* phosphorus(V) bromide (PBr5) in Pbcm, orthorhombic: HSE06+D3 net moment 0.00 μB per atom
* barium chromate(VI) (BaCrO4) in I-42m, tetragonal: HSE calculated band gap 3.94 eV [experimental value: BaCrO4 (Pnma): band gap = 2.6 eV]
* Ba2P7I in P2_1/m, monoclinic: HSE calculated band gap 1.56 eV
* Al3InP4 (thickness 1.25 um, dopant conc. 1E+15 cm-3): band-to-band tunnelling in the simulated diode, from HSE06-matched PBE bands (remark: an upper limit) log10 of the tunnelling current at breakdown -20 A/cm²
* LaCo2Ga8 in Pbam: r²SCAN volume 16.2 Å³ per atom
* La2BiBr2 in R-3m, rhombohedral: vdW-DF3-opt2 density 6.14 g/cm³, energy above competing phases 49 meV/atom, states at Fermi level 0.47 per eV per atom
* Si: silicon with 2 Pt and 2 H added, in charge state −2, structure f768b5: our DFT code (PBEsol) energy from the start -0.12 eV
* ScGaS3 in P-3m1, (0001) surface: r²SCAN+rVV10 ionization potential 5.27 eV
* Hf3Si7 in Cmcm: r²SCAN density 7.53 g/cm³, energy above competing phases 53 meV/atom, cohesive energy 5.64 eV/atom, states at Fermi level 0.23 per eV per atom
* InGeTaO6 in P312: r²SCAN energy of formation -2.28 eV per atom
* aluminium arsenate (AlAsO4) in Cmmm, orthorhombic, point defect Vac_{O}[0]: r²SCAN change of the net moment by a vacancy 0.00 μB
* Cs2PO3 in C2/m, monoclinic: HSE calculated band gap 5.07 eV
* Zr2Al4C5 in R-3m, rhombohedral, point defect He_{i}: r²SCAN binding energy of one added He atom -1.90 eV, volume that one added He atom takes up 3.2 Å³, change of the cell's net moment with one He atom added 0.00 μB
* 2H-gallium(III) phosphide: HSE calculated band gap 2.17 eV [experimental value: GaP (P63mc): band gap = 2.19 eV (nanostructure, film, 10 K, photoluminescence excitation)]
* BaPt5 in P6/mmm: r²SCAN energy of formation -0.57 eV per atom
* (111)-oriented LuNiC2 surface in Amm2, orthorhombic, ISPIN = 1: r²SCAN+rVV10 surface energy 1.88 J/m²
* SrAu2Si2 in I4/mmm, tetragonal: GGA-PBE density 8.82 g/cm³, energy above competing phases -21 meV/atom, cohesive energy 3.87 eV/atom, states at Fermi level 0.32 per eV per atom
* Au Σ5(310) grain boundary co-doped with Y and Zn: our DFT code (PBE) work of separation 1.76 J/m², segregation energy -0.471 eV per solute, boundary expansion 1.68 Å
* SiMe2(tBu)(N(CC(F)(F)F)CC(F)(F)F), 350 °C: B3LYP-D3(BJ) energies with OrbMol vibrations in transition-state theory log10 of the selectivity for oxide 6.21
* (01-12)-oriented TlGaF6 surface in R-3, rhombohedral: band alignment in G0W0 (on r²SCAN's bands) ionisation energy by G0W0 12.83 eV, electron affinity by G0W0 at the most stable face 6.31 eV
* potassium hexafluoroaurate(V) (KAuF6) in R-3m, rhombohedral, (11-20) slab: r²SCAN+rVV10 semilocal electron affinity 6.83 eV, semilocal ionisation energy 9.50 eV
* TlCd8Rh15O32 in R-3m, rhombohedral: r²SCAN density 7.60 g/cm³, energy above competing phases 4 meV/atom, cohesive energy 4.29 eV/atom
* Sr2TiSiO6 in Fm-3m, cubic: r²SCAN volume 10.8 Å³ per atom
* RaAuAs in Cmcm, orthorhombic: HSE calculated least direct gap 0.39 eV
* (100)-oriented CuPt6S14 surface in P-1, triclinic: r²SCAN ionization potential 6.08 eV
* GaN: GaN with 1 C and 1 O added, and 1 N removed, in charge state +2, structure e4ed87: our DFT code (PBEsol) energy from the start -1.19 eV
* threefold vacancy beside Sc and La in polar HfO2 at Δμ(O) = −2 eV: VASP (PBEsol, Makov-Payne) depth of the first electron 1.31 eV, relaxation energy of the first electron 0.829 eV, binding energy 1.51 eV
* CuGaSe2 containing 10^16 Na atoms/cm³, grown at 600 °C, anion richness 1 (0 = anion-poor, 1 = anion-rich) and copper share 1: VASP (PBEsol with hybrid band edges) log10 of the holes per cm³ 17.69, log10 of the compensating charge per cm³ 19.79, supersaturation -0.510 eV
* Cs2CdS2 in I4/mmm, tetragonal: r²SCAN+rVV10 net moment 0.00 μB per atom
* Sr2OsH6 in Fm-3m, cubic: r²SCAN calculated band gap 2.78 eV
* (100)-oriented pyrite-type rhodium ditelluride surface: RPBE adsorption energy of O by RPBE 2.00 eV, adsorption energy of OH by RPBE 0.84 eV, adsorption energy of O less that of OH by RPBE 1.16 eV
* CaTiN2 in P4/nmm, tetragonal: HSE calculated band gap 1.94 eV